Simulation summary

formula & space group & case & method & result & experimental value \\
\hline
Co$_{2}$In$_{4}$Sc$_{5}$ & Pbam, no. 55 & neutral Sc-site vacancy, Sc-rich & r2SCAN & defect formation energy 1.74 eV & - \\
O$_{6}$Pt$_{3}$Zn & Cmmm, no. 65 & - & r2SCAN & volume 11.2 Å³ per atom & - \\
Ta2BS & P63/mmc & - & r2SCAN+rVV10 & shear modulus 133 GPa; Young's modulus 329 GPa & - \\
Bi$_{7}$O$_{18}$Ta$_{3}$ & P1, no. 1 & native O interstitial & the study of a defect (r2SCAN, against HSE06's band edges) & defect's formation energy in mid-gap, under the growth that favours it 0.49 eV; interstitial's formation energy in mid-gap, from its element -0.61 eV & - \\
Pd$_{5}$S$_{2}$ & C2/c, no. 15 & - & r2SCAN & volume 15.2 Å³ per atom & - \\
O$_{8}$Ta$_{2}$TiZn & P2, no. 3 & (11-1) surface & r2SCAN & surface energy 1.16 J/m² & - \\
Ca12AgV7O32 & P1 & - & r2SCAN & volume 13.1 Å³ per atom & - \\
AuHf$_{23}$N$_{12}$ & Pmm2, no. 25 & - & r2SCAN & volume 15.4 Å³ per atom & - \\
Nb3Ir & Pm-3n & - & r2SCAN & bulk modulus 234 GPa & - \\
Ag$_{2}$Cd$_{3}$Cl$_{8}$ & R-3m, no. 166 & - & a hybrid's calculation of manganese's light (HSE06 ΔSCF on r2SCAN+U's structure, scaled to measurement) & energy of Mn²⁺'s emission 1.846 eV & - \\
ordered CuAlSe$_{1.5}$S$_{0.5}$ & C2, no. 5 & - & r2SCAN+rVV10 & volume 20.5 Å³ per atom & - \\
BiOS & I4/mmm, no. 139 & (101) surface & r2SCAN+D4 & ionization potential 4.50 eV & - \\
AgPb7Sn8Te16 & P1 & - & HSEsol & net moment 0.00 μB per atom & - \\
PSe & P21/c & - & r2SCAN+rVV10 & energy of formation -0.08 eV per atom & - \\
germanium telluride & Pnma, no. 62 & - & r2SCAN+D4 & bulk modulus 23 GPa & GeTe (R3m): bulk modulus = 49.9 GPa \\
cristobalite silica & P4$_{1}$2$_{1}$2, no. 92 & - & r2SCAN & electronic permittivity by r2SCAN 2.20 & electronic permittivity = 2.202 (along c) \\